compound & symmetry & experimental value & functional & remark & result \\
\hline
NaCl-type HNa & - & formation enthalpy = -56.44 kJ/mol (powder, 298 K, calorimetry) & r²SCAN+rVV10 & - & formation energy -0.3 eV/atom \\
Mn₆N & #12 & - & r2SCAN meta-GGA & - & lead of the best altermagnetic order over the best other -49.3 meV per magnetic atom \\
CaPt₂Si(112̄0) slab & #180 & - & r2SCAN meta-GGA & - & surface energy 1.4 J/m2 \\
GePtSe & #29 & - & HSE06 hybrid DFT & - & formation energy -0.7 eV/atom \\
Be₂MgSe₃ & #9 & - & diffusion Monte Carlo on cohesion (with LDA's fixed nodes) & - & cohesive energy by diffusion Monte Carlo 3.83 eV per atom \\
Ni₅Pd₂ & #72 & - & r2SCAN meta-GGA & - & largest atomic moment 0.90 μB; magnetisation 0.62 T; size of the spin polarisation at Fermi level 75 %; lead of parallel spins over the best other order 51 meV per magnetic atom \\
Cs3YF6 & I4/mmm & - & HSE06 hybrid DFT & - & theoretical least direct gap 7.32 eV; theoretical band gap with spin-orbit coupling 7.25 eV \\
BeCa₂N₂ & #12 & - & r2SCAN meta-GGA & - & formation energy -1.1 eV/atom \\
CdInSbTe & #160 & - & r²SCAN+rVV10, averaged at 300 K & - & mean hole mass 0.37 mₑ \\
Hf₃O₁₀Sr₄ & #139 & - & an optimally tuned hybrid with spin-orbit coupling & - & theoretical band gap 6.1 eV \\
Li7Nb12O24 & P-1 & - & r2SCAN meta-GGA & the magnetic order is undecided & largest atomic moment 0.17 μB; magnetisation 0.06 T; size of the spin polarisation at Fermi level 27 % \\
Mn3Sb & P63/mmc & - & r2SCAN meta-GGA & - & bulk modulus 65 GPa \\